DFT results

With PBEsol, we obtain for Li2NaSb in Fm-3m, cubic a calculated minimum direct band gap of 1.732 eV.
With PBEsol, we obtain for B11 TiAu in P4/nmm a ρ_calc of 12.38 g/cm3, an avg. NN distance rNN of 2.702 Å, a unit cell dimension a of 3.305 Å, a unit-cell parameter c of 6.014 Å and an avg. NN distance at the Au site (9 neighbors) of 2.810 Å. Measurements on it find a = 3.33 Å (TiCu type (B11), room-temperature phase).
Calculations on NbTiCAs in P4/mmm, tetragonal with PBEsol yield an E_form of -0.3 eV per atom.
With PBEsol, we obtain for VHf2CN2 in P3m1, trigonal a bulk elastic modulus of 268 GPa.
With PBE+D3(BJ), we obtain for rutile GeO2 in P42/mnm, tetragonal (+1% biaxial strain in the (001) plane) a strain energy of 1.894 meV per atom and an average in-plane stress (tensile positive) of 3.047 GPa.
Calculations on ZrNbCN in I41md with PBEsol yield a frequency of the lowest Γ-point optical mode (negative values denote imaginary frequencies) of 156.9 cm⁻¹, a ρab (phonon-limited, 300 K) of 22.70 μΩ-cm, a c-axis ρe-ph at 300 K of 62.69 μΩ-cm, an electron-phonon interaction constant lambda of 0.863 and a mean free path of electrons at 300 K of 3.308 nm.
With PBEsol, we obtain for rock-salt TaC a unit cell dimension a of 4.439 Å, a ρ_calc of 14.65 g/cm3 and an avg. NN distance rNN of 2.219 Å. Measurements on it find a = 4.455 Å (B1 (NaCl), MC_x) and a density of 14.5 g/cm³ (fcc).
With r2SCAN, we obtain for TaVN2 in P-6m2 a ρ(300 K) of 27 μΩ-cm.
With WC, we obtain for delta′-NbN in P63/mmc (+2% biaxial strain in the (0001) plane) a density of electronic states g(E) within roughly 0.2 eV on either side of the Fermi level of 0.236 states/eV per atom and a ⟨vF⟩ of 4.768 10⁵ m/s.
Calculations on zinc-blende GaAs in F-43m, cubic (at 6 GPa) with PBE yield a calculated band gap of 0.8 eV. Experimentally, GaAs (sphalerite, F-43m) at ambient pressure has a band gap of 1.42 eV (298 K).
Calculations on Al3PAs2 in I-4m2, tetragonal with LDA yield a V/N of 22 Å³/atom.
Calculations on SrTe in Fm-3m, cubic (on the lattice of BaTe) with GW (G0W0 from PBE) yield a calculated band gap of 3.1 eV. In experiments on unstrained SrTe (Fm-3m), the smallest direct gap is 3.6 eV (optical spectroscopy).